Simulation summary

1. CoSbH₃ in Cmcm, No. 63: DFT (LDA) volume 10.1 Å³ per atom
2. WMo₃Se₄Te₄ in Imm2, No. 44: rVV10 volume 24.0 Å³ per atom
3. Sc2ZnPb in P4/mmm, +1.5% uniaxial strain along [100]: PET-OMat-S (machine-learned potential) volume 21.7 Å³ per atom
4. ordered Ge₁.₅Si₁.₅N₄ in C2, No. 5, +1% biaxial strain parallel to (010): DFT (PBEsol) volume 10.5 Å³ per atom
5. rutile HfO2 in P42/mnm, started as rutile: DFT (r2SCAN) volume 12.4 Å³ per atom; vs measured: HfO2 (P21/c): volume = 11.53 Å³/atom (diffraction)
6. ZrSi₂ in Fddd, No. 70, +3% biaxial strain parallel to (001): PET-OMAD-S (machine-learned potential) volume 17.0 Å³ per atom; vs measured: unstrained ZrSi2 (Cmcm): volume = 16.71 Å³/atom (diffraction)
7. Sc3InN4 in R-3m, -1.5% uniaxial strain along [1-100]: WC volume 11.5 Å³ per atom
8. Re2WMoO12 in P4mm, +0.8% biaxial strain in the (001) plane: CHGNet 0.3.0 (machine-learned potential) volume 14.2 Å³ per atom